DFT results

PBEsol run on KZn4SnAs2 (P4/mmm) finished: volume = 21.9 Å³ per atom
r2SCAN run on Sm3SbO7 (#38) finished: static permittivity = 20.4
r2SCAN+rVV10 run on Lu2H5 (R-3m) finished: least plasma energy over polarisations = 3.34 eV, share of sunlight that a flat surface absorbs = 59 %, plasmonic quality −ε1/ε2 at 633 nm = 0.00, reflectance at 633 nm = 37 %, share of daylight that a film 10 nm thick passes = 40 %
r2SCAN run on ScPO4·2H2O (P21/c) finished: volume = 10.4 Å³ per atom [observed: volume = 10.27 Å³/atom (293 K, diffraction)]
r2SCAN run on Ba3O2Te (#139) finished: net moment = 0.00 μB per atom
r2SCAN run on BaHf2GeS6 (#26) (remark: without LO-TO splitting) finished: top optical phonon = 345 cm⁻¹
r2SCAN+rVV10 run on Y2Ge2Te (#166) finished: net moment = 0.00 μB per atom
r2SCAN run on Ni4Ge3P9 (#146) finished: density = 4.92 g/cm³, energy above competing phases = 32 meV/atom, cohesive energy = 4.09 eV/atom, states at Fermi level = 0.36 per eV per atom
r2SCAN run on La3Cu3Sb4 (#220) finished: net moment = 0.00 μB per atom
HSE06 run on PbHgF6 (#148) finished: theoretical band gap = 3.11 eV
r2SCAN run on B2TeO6 (#14) finished: energy of formation = -1.81 eV per atom
r2SCAN run on LaCBr (#12) finished: density = 4.86 g/cm³, energy above competing phases = 21 meV/atom, cohesive energy = 5.62 eV/atom, states at Fermi level = 0.38 per eV per atom
r2SCAN run on LiFeP (P4/nmm) finished: volume = 14.0 Å³ per atom
at 0 K, r2SCAN run on LiSi2N3 (Cmc21) finished: largest clamped Pockels coefficient r = 0.74 pm/V, largest clamped n³r = 6.1 pm/V, largest clamped n³r over the permittivity along the field = 0.64 pm/V
HSE06 run on Na2Al4O7 (#162) finished: theoretical least direct gap = 5.75 eV
r2SCAN run on RbSnF3 (R3m) finished: volume = 26.0 Å³ per atom [observed: RbSnF3 (P21/c): volume = 20.64 Å³/atom (296 K, diffraction)]
r2SCAN run on Ba2TaN3 (#15) finished: density = 6.79 g/cm³, energy above competing phases = -256 meV/atom, cohesive energy = 5.72 eV/atom
r2SCAN run on CoBe4 (P-3m1) (remark: the magnetic order is undecided) finished: largest atomic moment = 1.75 μB, magnetisation = 0.46 T, size of the spin polarisation at Fermi level = 46 %, lead of parallel spins over the best other order = 1 meV per magnetic atom
r2SCAN+rVV10 run on TaAs (#109) finished: net moment = 0.00 μB per atom
r2SCAN run on B2SeS (R-3m) finished: electron mass in the lightest direction = 0.35 mₑ, electron mass in the heaviest direction = 1.13 mₑ, density-of-states mass of the electrons = 2.68 mₑ, electrons' distance to the next band at their edge = 0.38 eV, electrons' least distance to the next band, among the states near their edge = 0.06 eV, hole mass in the lightest direction = 0.31 mₑ
r2SCAN+rVV10 run on KSn2I5 (#140) finished: holes' distance to the next band at their edge = 0.22 eV, electrons' least distance to the next band, among the states near their edge = 0.61 eV, holes' least distance to the next band, among the states near their edge = 0.00 eV
r2SCAN+rVV10 run on K3AuS2 (R-3c) finished: density = 3.40 g/cm³, cohesive energy = 3.23 eV/atom
r2SCAN run on ScRh2Sb (I4/mmm) finished: theoretical band gap = 0.00 eV
HSE06 run on ilmenite FeTiO3 finished: theoretical band gap = 1.87 eV